DFT results

When AlGa₆N₃As₄ (R3m) (-1% (0001) biaxial strain) is calculated with PBEsol, the average volume per atom is 17 Å3/atom. When InGaN2 (Cm) (-3% uniaxial strain along [001]) is calculated with PET-MAD-S 1.6 (machine-learned potential), the average volume per atom is 13 Å3/atom. When Bi₂Te₂S (R3m) is calculated with LDA, the average volume per atom is 30 Å3/atom. Experimentally, Bi2Te2S (R-3m) has a volume of 32.29 Å³/atom (diffraction). When CaZrMn2Co2 (Imm2) (+2% biaxial strain in the (001) plane) is calculated with SevenNet-l3i5 (machine-learned potential), the average volume per atom is 15 Å3/atom. We ran EAM (force field) on PtNi (I4₁/amd) and found that its average volume per atom is 13 Å3/atom. We ran MACE-MPA-0+D3(BJ) (machine-learned potential) on magnesium titanium trioxide (MgTiO₃) (C2/m) (+2% (001) biaxial strain) and found that its average volume per atom is 11 Å3/atom. In experiments on unstrained MgTiO3 (R-3), the volume is 10.26 Å³/atom (diffraction). We ran PBE on PbSiGe₂ (P4̄m2) and found that its average volume per atom is 27 Å3/atom. We ran PBEsol on ordered Hf₀.₇₅Zr₀.₂₅O₂ (Amm2) and found that its average volume per atom is 11 Å3/atom. When TiHfSn₂O₆ (Fm3̄m) is calculated with LDA, the average volume per atom is 12 Å3/atom. We ran LDA on M'-yttrium orthotantalate (P2/c) and found that its average volume per atom is 12 Å3/atom. In experiments on YTaO4 (P2/c), the volume is 12.21 Å³/atom (diffraction). We ran r2SCAN+D3(BJ) on silicon(IV) selenide (SiSe₂) (Ibam) (-1.2% [001] uniaxial strain) and found that its average volume per atom is 28 Å3/atom. Experimentally, unstrained SiSe2 (Ibam) has a volume of 28.25 Å³/atom (diffraction). We ran PBE on Al₂AuNiBa (P4/nmm) and found that its average volume per atom is 21 Å3/atom. We ran PET-MAD-S 1.6 (machine-learned potential) on InGa3Al2N6 (P3m1) (+2.4% biaxial strain in the (0001) plane) and found that its average volume per atom is 12 Å3/atom. When Nb₂TaTiN₄ (P2/m) (pressurized to 2.5 GPa) is calculated with PET-OMAD-S (machine-learned potential), the average volume per atom is 10 Å3/atom. We ran EAM (force field) on PbAu₂ (Fd3̄m) (+1.2% (110) biaxial strain) and found that its average volume per atom is 21 Å3/atom. As measured, unstrained PbAu2 (Fd-3m) has a volume of 20.75 Å³/atom (diffraction). We ran PET-OMat-S (machine-learned potential) on bcc elemental iron (Im3̄m) (+3% (001) biaxial strain) and found that its average volume per atom is 12 Å3/atom. When unstrained Fe (Im-3m) is measured, the volume is 11.64 Å³/atom (10 K, diffraction). When gamma-copper monobromide (F4̄3m) (+3% (001) biaxial strain) is calculated with rev-vdW-DF2, the average volume per atom is 23 Å3/atom. As measured, unstrained CuBr (F-43m) has a volume of 23.03 Å³/atom (diffraction). We ran PET-OMAD-S (machine-learned potential) on AlGaAsP (I2₁2₁2₁) and found that its average volume per atom is 21 Å3/atom. When CdZn3S3Se (Pm) is calculated with Stillinger-Weber (force field), the average volume per atom is 22 Å3/atom. We ran LDA on CdI2-type hafnium(IV) selenide (-1.5% [112̄0] uniaxial strain) and found that its average volume per atom is 23 Å3/atom. We ran MACE-MPA-0 (machine-learned potential) on Ga7SbAs8 (Pm) and found that its average volume per atom is 25 Å3/atom. When Al4PAs3 (Amm2) is calculated with r2SCAN+rVV10, the average volume per atom is 22 Å3/atom. When CdMnO2 (R-3m) (-2.4% biaxial strain in the (0001) plane) is calculated with SevenNet-l3i5 (machine-learned potential), the average volume per atom is 12 Å3/atom. We ran MACE-MPA-0 (machine-learned potential) on Sn₂VHfS₈ (C2/m) and found that its average volume per atom is 23 Å3/atom. When Ge₂SiN₄ (Cc) (-2.4% (001) biaxial strain) is calculated with PET-OMAD-S+D3(BJ) (machine-learned potential), the average volume per atom is 10 Å3/atom. We ran r2SCAN on SnHfSr₂O₆ (I4/m) (+1% [110] uniaxial strain) and found that its average volume per atom is 14 Å3/atom. We ran PBEsol on moganite (silicon(IV) oxide) (-1% [001] uniaxial strain) and found that its average volume per atom is 13 Å3/atom. In the lab, unstrained SiO2 (C2/c) shows a volume of 12.67 Å³/atom (298 K, diffraction). When PtNi2 (P2/m) is calculated with PET-OMat-S (machine-learned potential), the average volume per atom is 13 Å3/atom. When ordered Ga₀.₅Al₀.₅Sb (R3m) is calculated with r2SCAN, the average volume per atom is 29 Å3/atom. When Ni₂Fe (Cmmm) (-1.5% (100) biaxial strain) is calculated with PBE, the average volume per atom is 11 Å3/atom. When cubic double perovskite AgBa₂O₆I is calculated with PBEsol, the average volume per atom is 15 Å3/atom. When hcp elemental tin is calculated with rev-vdW-DF2, the average volume per atom is 27 Å3/atom. As measured, Sn (I41/amd) has a volume of 27.06 Å³/atom (298 K, diffraction).